First-principles data

Calculations on CdAu2SiS3Se (Cm) with PET-OMat-S (machine-learned potential) (remark: doubtful: it relaxed to a cell whose proportions differ from the given one's by over 8%) yield a formation energy of -0.3 eV per atom.

Calculations on GaPdNiY2 (Imm2) with DFT (PBEsol) yield a formation energy of -0.7 eV per atom.

With hybrid DFT (HSE06), we obtain for lead dioxide (PbO2) (Pnma) (under biaxial strain of -0.75% in the (010) plane) (remark: doubtful) a calculated band gap of 0.4 eV. When unstrained PbO2 (β, P42/mnm) is measured, the optical gap is 1.7 eV.

With DFT (PBEsol), we obtain for Pd3Fe2 (Cmcm) (++−− spin pattern) a calculated band gap of 0.0 eV.

Calculations on CoHf6Se2 (P-62m) with hybrid DFT (HSE06) yield a density of states within about 0.2 eV of the Fermi level of 0.395 states/eV per atom, a shear modulus (Hill average) of 81.98 GPa, a Young's modulus (Hill average) of 205.8 GPa, an elastic constant C11 of 234.7 GPa, an elastic constant C12 of 86.00 GPa and an elastic constant C13 of 94.68 GPa.

With DFT (PBEsol), we obtain for MnPd2 (Cmcm) (remark: not the ground state; without LO-TO splitting) a highest zone-center phonon frequency of 237 cm⁻¹.

With WC, we obtain for Zn6Mg2Cs2As3P3 (C2) (C2 configuration, 73% heteroatomic pairs) (remark: doubtful: it includes the strain energy of another functional's geometry) a formation energy of -0.4 eV per atom.

Calculations on MgHfPtZn (P42/mmc) (+3.6% biaxial strain in the (001) plane) with DFT (r2SCAN) (remark: doubtful) yield an energy relative to the unstrained cell of 13.41 meV/atom.

Calculations on Sr2Sc2Se5 (Ima2) with PET-OMAD-S (machine-learned potential) (remark: without LO-TO splitting) yield a highest zone-center phonon frequency of 297 cm⁻¹.

Calculations on CoScSiC (Pmc2_1) with DFT (PBEsol) yield a density of states within about 0.4 eV of the Fermi level of 0.570 states/eV per atom.

Calculations on C2Si3 (Imma) with DFT (r2SCAN) yield a formation energy of 0.4 eV per atom.

With optB86b-vdW, we obtain for TiNb2Sr3O9 (P-3m1) a density of states within about 0.4 eV of the Fermi level of 0.225 states/eV per atom.

With SCAN, we obtain for Cd2Pb2S3Te (P4mm) (remark: doubtful: it includes the strain energy of another functional's geometry) a formation energy of -0.5 eV per atom.

With rev-vdW-DF2, we obtain for alpha-GeSe (Pnma) (+1.5% uniaxial strain along [010], other dimensions held) a mean electron effective mass of 0.24 electron masses.

Calculations on Al3NiCoRu (P-3m1) (P-3m1 configuration, 0% heteroatomic pairs) with DFT (PBEsol) yield a volume of 12 Å³ per atom.

With PET-OMAD-S (machine-learned potential), we obtain for ScAuPd (P4/mmm) a bulk modulus of 131 GPa.

Calculations on AuAsSe (P21/m) (at 1.5 GPa) with DFT (LDA) yield a volume of 20 Å³ per atom.

With MACE-MPA-0 (machine-learned potential), we obtain for Au6PtCd (I4/mmm) a bulk modulus of 133 GPa.

With SCAN+rVV10, we obtain for PdO2F (C222_1) a density of states within about 0.2 eV of the Fermi level of 0.459 states/eV per atom.

Calculations on Ir3MoSc4 (I4/mmm) with hybrid DFT (HSE06) (remark: doubtful) yield a spin polarisation near the Fermi level of -66.48 % and a largest spin moment on one atom of 2.119 μB.

With PET-OMat-S (machine-learned potential), we obtain for Sn8Ni (P-62m) a shear modulus (Hill average) of 3.84 GPa, a Young's modulus (Hill average) of 11.19 GPa, an elastic constant C11 of 42.17 GPa, an elastic constant C12 of 41.04 GPa, an elastic constant C13 of 38.73 GPa and an elastic constant C33 of 54.91 GPa.

Calculations on C4Br4S3 (P-1) (under biaxial strain of +0.75% in the (010) plane) with HSE06+D3 yield a calculated band gap of 2.7 eV.

With DFT (PBEsol), we obtain for GaNi3Co4 (I4/mmm) (under biaxial strain of +0.5% in the (001) plane) a strain normal to the (001) plane of -0.604 %.

Calculations on Co3Si (P6_3/mmc) (under uniaxial strain of -1.5% in the [1-100] direction) with MACE-MPA-0 (machine-learned potential) yield a volume of 11 Å³ per atom.

With DFT (r2SCAN), we obtain for BaPbSn2O6 (Pmm2) a volume of 14 Å³ per atom.

With DFT (PBEsol), we obtain for Pd5AuSn4 (Immm) a density of states within about 0.2 eV of the Fermi level of 0.374 states/eV per atom.

Calculations on Ti2TaSiC4 (P3m1) with DFT (PBEsol) yield a formation energy of -0.1 eV per atom.

With HSE06+D3(BJ), we obtain for C5H10N2O6 (P2_1) (under 4 GPa pressure) (remark: doubtful: the cell isn't fully relaxed) a volume of 8 Å³ per atom. In the lab, C5H10N2O6 (P21) at ambient pressure shows a volume of 9.01 Å³/atom (80 K, diffraction).

With DFT (PBEsol), we obtain for In3GaAs4 (Amm2) a lattice constant a of 4.235 Å, a lattice constant b of 10.46 Å, a lattice constant c of 10.22 Å, a density of 5.240 g/cm³, a mean distance to the nearest neighbour of 2.551 Å and a shortest distance from As to its first shell of neighbours of 2.502 Å.

With DFT (r2SCAN), we obtain for IrBa2O4 (I4/mmm) (under biaxial strain of -1% in the (001) plane) a volume of 15 Å³ per atom.

With DFT (PBEsol), we obtain for B4 magnesium sulfide (starting from the wurtzite structure) an elastic Debye temperature of 347.5 K.

With HISS, we obtain for NbMnCdZnO6 (P1) (opposite spins on successive (001) layers) a net magnetic moment of 0.0 μB per atom.